With DFT (PBEsol), we obtain for Co₄Ni₃Ag [P2/m, monoclinic] a volume per atom of 11.2 Å^3/atom.
Calculations on C₉H₁₁NO₃ [P1, triclinic] with r2SCAN+D3(BJ) yield a volume per atom of 8.9 Å^3/atom. In experiments on it, the volume is 9.32 Å³/atom (173 K, diffraction).
With HSE06 hybrid DFT, we obtain for Pb₂Mg₂SSe₃ [P3m1, trigonal] a volume per atom of 31.0 Å^3/atom.
With r2SCAN meta-GGA, we obtain for Y₃Ru₄Sb [R3̄m, rhombohedral] a volume per atom of 18.6 Å^3/atom.
Calculations on PtI2Br [C2/c] (+2% biaxial strain in the (001) plane) with MACE-MPA-0 (machine-learned potential) yield a volume per atom of 36.3 Å^3/atom.
With CHGNet 0.3.0 (machine-learned potential), we obtain for 9R-zinc sulphide a volume per atom of 20.3 Å^3/atom. Measurements on ZnS (4-layer polytype, P63mc) find a volume of 19.81 Å³/atom (diffraction).
Calculations on Ti₅Pt [Cmmm, orthorhombic] (+3% [010] uniaxial strain) with r2SCAN meta-GGA yield a volume per atom of 16.6 Å^3/atom.
Calculations on Mg5RhZn [P4/mmm] with HSE12s yield a volume per atom of 19.8 Å^3/atom.
With PET-OMAD-S (machine-learned potential), we obtain for SrCu₂TiS₄ [I222, orthorhombic] (external pressure of 3 GPa) a volume per atom of 18.8 Å^3/atom.
Calculations on orthorhombic SrCuO₂ (+1% [010] uniaxial strain) with MACE-MPA-0 (machine-learned potential) yield a volume per atom of 13.9 Å^3/atom.
Calculations on Co₂Ni₉As [P4/mmm, tetragonal] with PET-OMat-S (machine-learned potential) yield a volume per atom of 11.1 Å^3/atom.
Calculations on Pt₅PdCo₆ [Immm, orthorhombic] ((001) biaxial strain, ε = +2.4%) with PET-OMat-S (machine-learned potential) yield a volume per atom of 13.7 Å^3/atom.
Calculations on Sn₆S₂PoTe₃ [C2/m, monoclinic] with DFT (PBEsol) yield a volume per atom of 28.8 Å^3/atom.
Calculations on Ta₃Sn [Pm3̄n, cubic] (+1% [111] uniaxial strain) with DFT (PBEsol) yield a volume per atom of 18.2 Å^3/atom. As measured, unstrained Ta3Sn (Pm-3n) has a volume of 18.36 Å³/atom (diffraction).
With DFT-LDA, we obtain for 1T-VTe2 [P-3m1] (+3% biaxial strain in the (0001) plane) (remark: doubtful) a volume per atom of 23.4 Å^3/atom. When unstrained VTe2 (C2/m) is measured, the volume is 24.47 Å³/atom (diffraction).
Calculations on cytosine monohydrate (C₄H₇N₃O₂) with HSE06+D3 yield a volume per atom of 9.0 Å^3/atom. Experiment gives C4H7N3O2 (P21/c) a volume of 8.87 Å³/atom (293 K, diffraction).
Calculations on trigonal BaSi2 [P-3m1] (-1% uniaxial strain along [1-100]) with WC yield a volume per atom of 24.8 Å^3/atom. In the lab, unstrained BaSi2 (P-3m1) shows a volume of 25.20 Å³/atom (diffraction).
Calculations on SnGe₅ [Cm, monoclinic] with DFT-LDA yield a volume per atom of 23.6 Å^3/atom.
With DFT (PBEsol), we obtain for platinum (Pt) [R3̄m, rhombohedral] a volume per atom of 15.1 Å^3/atom. Experiment gives Pt (Fm-3m) a volume of 15.09 Å³/atom (diffraction).
Calculations on V₃Ag [Pm3̄m, cubic] (external pressure of 7.5 GPa) with DFT (PBEsol) yield a volume per atom of 13.4 Å^3/atom.
Calculations on BaNbP₂O₈ [P3̄m1, trigonal] with MACE-MPA-0 (machine-learned potential) yield a volume per atom of 15.4 Å^3/atom.
Calculations on PtAg₃Cu₄ [Pmm2, orthorhombic] ((010) biaxial strain, ε = +0.75%) with DFT (PBEsol) yield a volume per atom of 13.9 Å^3/atom.
With r2SCAN meta-GGA, we obtain for MoNi₇ [Fm3̄m, cubic] ((001) biaxial strain, ε = -4.5%) a volume per atom of 10.7 Å^3/atom.
With PET-OMAD-S (machine-learned potential), we obtain for ZnInGaSe₃Te [P1, triclinic] (+1.2% [100] uniaxial strain) a volume per atom of 27.0 Å^3/atom.